First-principles data

Task: estimate the PET-MAD-S 1.6 (machine-learned potential) result for ZrSiC2 in No. 160 (+3.6% biaxial strain parallel to (0001)).
Answer: volume 14.1 Å³ per atom

Task: estimate the PET-OMAD-S (machine-learned potential) result for Ti3AlC2 MAX phase (-3% biaxial strain parallel to (0001)).
Answer: energy relative to the unstrained cell 26.86 meV/atom and mean in-plane stress, positive in tension -12.05 GPa

Q: What does r²SCAN+D3(BJ) give for LiBiO2 in No. 187?
A: The volume is 15.3 Å³ per atom.
In experiments on LiBiO2 (Ibam), the volume is 14.51 Å³/atom (diffraction).

Task: estimate the GGA-PBE result for GeSn2 in No. 119.
Answer: lowest optical phonon at the zone centre (negative if imaginary) 41.00 cm⁻¹

Task: estimate the DFT-LDA result for SnSSe in No. 164 (-0.8% biaxial strain parallel to (0001)).
Answer: energy relative to the unstrained cell 1.375 meV/atom and mean in-plane stress, positive in tension -1.121 GPa

Q: What does DFT-LDA give for CaZnO2 in P3m1?
A: The lowest optical phonon at the zone centre (negative if imaginary) is 103.7 cm⁻¹.

Task: estimate the rev-vdW-DF2 result for NaAgCl2 in No. 123.
Answer: computed band gap 1.27 eV

Q: What does WC give for LiFeMnO4 in No. 74?
A: The density of states within about 0.4 eV of the Fermi level is 0.545 states/eV per atom, the spin polarisation near the Fermi level is -43.13 % and the largest spin moment on one atom is 2.624 μB.